compound; space group; system; theory; remark; volume [Å³/atom]; measured
In2Hf2O7; C2/m; -; r2SCAN meta-GGA; -; 15.0; -
ZnIn4N4S; No. 160; -; r2SCAN meta-GGA; -; 16.3; -
Sr2ZrTiO6; C2/m; +1.6% biaxial strain in the (001) plane; r2SCAN meta-GGA; -; 13.2; -
Ge3S2Se2Te2; No. 156; -; DFT-LDA; -; 21.6; -
MgYAg2Si2; No. 164; -; DFT-LDA; -; 17.7; -
TiIr4Al5; P4/mmm; -; r2SCAN meta-GGA; -; 14.0; -
LaAuGe; No. 187; -; DFT (PBEsol); -; 23.2; LaAuGe (P63mc): volume = 23.45 Å³/atom (diffraction)
Sr2Pd2Au2SiGe3; C2; -; PET-OMat-S (machine-learned potential); -; 20.8; -
Ta2NbIr; No. 225; -; r2SCAN meta-GGA; -; 16.7; -
CaY2Cu2Au; No. 107; -; HSE06 hybrid DFT; -; 22.6; -
ZnHgO2; C2/c; -; r2SCAN meta-GGA; -; 13.2; -
LaRu2SiAs; No. 107; under 4 GPa; DFT-LDA; -; 17.0; -
ZnHg2SSe2; No. 36; -; DFT (PBEsol); -; 25.2; -
SrSbBiO6; P312; -1.5% uniaxial strain along [11-20]; r2SCAN meta-GGA; -; 15.2; -
ZnP2; No. 33; -; SCAN+rVV10; -; 19.3; ZnP2 (P43212): volume = 19.82 Å³/atom (diffraction)
BeZn2STe2; No. 186; -; PBEsol+D3(BJ); -; 22.2; -
CsGdS2; P63/mmc; -; PET-OMat-S (machine-learned potential); -; 30.1; volume = 29.35 Å³/atom (293 K, diffraction)
GaAlS2; No. 187; -; DFT-LDA; -; 20.7; -
H2Pb2SOI2; No. 8; -; optB86b-vdW; -; 24.5; -
Rb2K2OBr2; I4/mmm; -; MACE-MPA-0 (machine-learned potential); -; 34.4; -
NaGeSb; No. 186; +2% (0001) biaxial strain; HSE06 hybrid DFT; -; 28.7; -
NbCoGa2; No. 123; -2% uniaxial deformation along [100]; HSE12s; doubtful; 14.9; -
RuPdNi2; No. 123; -; DFT-LDA; -; 11.9; -
BeMn3S4; Cm; -; r2SCAN meta-GGA; -; 19.5; -